Calculated properties

Crystal; Space group; Case; Functional; Remark; Result; measured
NbTaV2O8; Pm; +0.5% biaxial strain in the (001) plane; PBE; -; "unit-cell edge length a 4.750 Å; unit-cell parameter b 3.050 Å; c 9.418 Å; density 6.131 g/cm3; mean nearest-neighbor separation 1.931 Å; shortest Ta–X distance (X in the first shell) 1.894 Å"; -
TaHf2NbGe4; Pmmm; +2.4% biaxial strain in the (001) plane; PBEsol; -; "unit-cell edge length a 3.838 Å; unit-cell parameter b 4.940 Å; c 7.479 Å; density 10.79 g/cm3; mean nearest-neighbor separation 2.664 Å; shortest Ge–X distance (X in the first shell) 2.647 Å"; -
AlBN2; Cm; +0.8% biaxial strain in the (100) plane; PBEsol; -; "unit-cell edge length a 5.637 Å; unit-cell parameter b 2.735 Å; c 4.868 Å; density 3.011 g/cm3; mean nearest-neighbor separation 1.592 Å; shortest B–X distance (X in the first shell) 1.500 Å"; -
Sr2NiTeO6; I4/m; -; PBE+U; -; "unit-cell edge length a 5.615 Å; c 8.136 Å"; -
Hf3SnSe8; P-3m1; -0.8% biaxial strain in the (0001) plane; PBE+D3(BJ); -; "unit-cell edge length a 7.475 Å; c 6.099 Å; density 7.235 g/cm3; mean nearest-neighbor separation 2.675 Å; shortest Se–X distance (X in the first shell) 2.668 Å; maximum first-shell bond length around selenium 2.726 Å"; -
Gd6Pt13Ge4; Im-3m; -; PBE+U; -; unit-cell edge length a 9.609 Å; -
Hf2Si3C5; R3m; +1% biaxial strain in the (0001) plane; PBE; -; "unit-cell edge length a 3.312 Å; c 40.70 Å; density 6.458 g/cm3; mean nearest-neighbor separation 1.954 Å; shortest C–X distance (X in the first shell) 1.857 Å; maximum first-shell bond length around carbon 2.104 Å"; -
ordered InP0.5As0.5; P-4m2; +1.5% uniaxial strain along [001]; PBEsol; -; "unit-cell edge length a 4.213 Å; c 6.063 Å; density 5.176 g/cm3; mean nearest-neighbor separation 2.581 Å; shortest In–X distance (X in the first shell) 2.566 Å; maximum first-shell bond length around indium 2.625 Å"; -
LiMgIn2; F-43m; at 1.5 GPa; PBEsol; -; "unit-cell edge length a 6.965 Å; density 5.130 g/cm3; mean nearest-neighbor separation 3.016 Å; shortest Mg–X distance (X in the first shell) 3.016 Å; maximum first-shell bond length around magnesium 3.016 Å; volume change -3.628 %"; -
NaMgF3; Pnma; +0.75% biaxial strain in the (001) plane; r2SCAN; -; "unit-cell edge length a 5.520 Å; unit-cell parameter b 7.678 Å; c 5.292 Å; density 3.089 g/cm3; mean nearest-neighbor separation 2.043 Å; shortest Mg–X distance (X in the first shell) 1.982 Å"; "NaMgF3 (Pnma): a = 5.481, b = 7.635, c = 5.331 Å (75 K, diffraction, on the paper's own axes); unstrained NaMgF3 (neighborite, Pnma): density = 3.058 g/cm³ (X-ray density)"
PtNi3; R-3m; -; PBEsol; -; "unit-cell edge length a 2.599 Å; c 24.39 Å; density 12.96 g/cm3; mean nearest-neighbor separation 2.472 Å"; -
Co5Ga2P; Pbam; -; PBE; -; "unit-cell edge length a 5.004 Å; unit-cell parameter b 9.539 Å; c 3.781 Å"; -
IrCo2Al; Immm; -1% uniaxial strain along [100]; PBEsol; -; "unit-cell edge length a 2.804 Å; unit-cell parameter b 4.113 Å; c 8.355 Å; density 11.62 g/cm3; mean nearest-neighbor separation 2.465 Å; shortest Al–X distance (X in the first shell) 2.457 Å"; -
ordered Zr0.5Ti0.5O2; P4/nbm; -; PBE; -; "unit-cell edge length a 5.127 Å; c 4.908 Å; density 5.227 g/cm3; mean nearest-neighbor separation 1.930 Å"; Zr0.5Ti0.5O2 (orthorhombic, Pbcn): density = 5.15 g/cm³ (theoretical density from unit cell)
hexagonal hafnium diboride; -; +0.8% uniaxial strain along [0001]; r2SCAN; -; "unit-cell edge length a 3.129 Å; c 3.505 Å; density 11.18 g/cm3; mean nearest-neighbor separation 2.044 Å; shortest Hf–X distance (X in the first shell) 2.517 Å; maximum first-shell bond length around hafnium 2.517 Å"; "unstrained HfB2 (P6/mmm): a = 3.14, c = 3.48 Å (powder); unstrained HfB2 (hexagonal, P6/mmm): density = 11.19 g/cm³ (theoretical density)"
Pt3CoGeSi3; Pm; at 16 GPa; PBEsol; -; "unit-cell edge length a 5.300 Å; unit-cell parameter b 3.461 Å; c 5.823 Å; density 12.45 g/cm3; mean nearest-neighbor separation 2.325 Å; mean Co-site bond distance (CN = 10) 2.509 Å"; -
WMo3SeTe7; P3m1; +3% uniaxial strain along [11-20]; rev-vdW-DF2; -; "unit-cell edge length a 3.514 Å; c 27.72 Å; density 7.947 g/cm3; mean nearest-neighbor separation 2.696 Å; shortest W–X distance (X in the first shell) 2.724 Å; maximum first-shell bond length around tungsten 2.746 Å"; -
In2Ga2N3As; Pmm2; +0.5% biaxial strain in the (100) plane; PBEsol; -; "unit-cell edge length a 3.545 Å; unit-cell parameter b 7.104 Å; c 5.042 Å; density 6.356 g/cm3; mean nearest-neighbor separation 2.115 Å; shortest N–X distance (X in the first shell) 2.040 Å"; -
CoAuGe2; Pmn21; -3% uniaxial strain along [100]; PBE; -; "unit-cell edge length a 3.531 Å; unit-cell parameter b 5.841 Å; c 6.195 Å; density 10.43 g/cm3; mean nearest-neighbor separation 2.445 Å; shortest Au–X distance (X in the first shell) 2.491 Å"; -
VSnS4; P2/m; -0.75% biaxial strain in the (100) plane; PBE+D3(BJ); not the ground state; "unit-cell edge length a 5.458 Å; unit-cell parameter b 3.412 Å; c 6.228 Å; density 4.265 g/cm3; mean nearest-neighbor separation 2.408 Å; shortest V–X distance (X in the first shell) 2.374 Å"; -
HfZr7N8; C2/m; -1.5% biaxial strain in the (001) plane; PBEsol; -; "unit-cell edge length a 10.96 Å; unit-cell parameter b 6.336 Å; c 5.627 Å; density 8.352 g/cm3; mean nearest-neighbor separation 2.246 Å; shortest Zr–X distance (X in the first shell) 2.258 Å"; -
VNbSe4; P-6m2; +1.6% biaxial strain in the (0001) plane; PBE+D3(BJ); -; "unit-cell edge length a 3.417 Å; c 12.30 Å; density 6.137 g/cm3; mean nearest-neighbor separation 2.553 Å; shortest Nb–X distance (X in the first shell) 2.591 Å; maximum first-shell bond length around niobium 2.591 Å"; -
AuCuHg2Si2; F222; at 5 GPa; PBEsol; -; "unit-cell edge length a 5.232 Å; unit-cell parameter b 8.214 Å; c 9.429 Å; density 11.77 g/cm3; mean nearest-neighbor separation 2.642 Å; shortest Au–X distance (X in the first shell) 2.616 Å"; -
CaMgNF; I-4m2; -; r2SCAN; -; "unit-cell edge length a 4.625 Å; c 10.03 Å; density 3.017 g/cm3; mean nearest-neighbor separation 2.248 Å"; -